{"formula": "cubic antiperovskite Ca3GeO", "sg": "Pm-3m, #221", "case": "at 4 GPa", "experiment": "Ca3GeO (Pm-3m) at ambient pressure: volume 21.14 Å³/atom (diffraction)", "xc": "HSE06", "volume per atom [Å³ per atom]": 19.9}
{"formula": "ZnCaP", "sg": "C2/m, #12", "xc": "mBEEF", "volume per atom [Å³ per atom]": 21.6}
{"formula": "Ca2Zn2SiGa", "sg": "P-6m2", "xc": "PET-OMAD-S (machine-learned potential)", "volume per atom [Å³ per atom]": 20.6}
{"formula": "CuCr5", "sg": "Cmmm, #65", "xc": "r²SCAN", "volume per atom [Å³ per atom]": 11.4}
{"formula": "Cu2GeSe3", "sg": "P31m, #157", "experiment": "Cu2GeSe3 (Cc): volume 21.48 Å³/atom (293 K, diffraction)", "xc": "r²SCAN", "volume per atom [Å³ per atom]": 21.8}
{"formula": "Cd2HfO4", "sg": "C2/m", "xc": "r²SCAN", "volume per atom [Å³ per atom]": 13.5}
{"formula": "Cu4RuNb", "sg": "F-43m, #216", "xc": "LDA", "volume per atom [Å³ per atom]": 12.1}
{"formula": "InB3Sb2As2", "sg": "Amm2", "case": "-1.5% biaxial strain in the (001) plane", "xc": "r²SCAN", "volume per atom [Å³ per atom]": 19.1}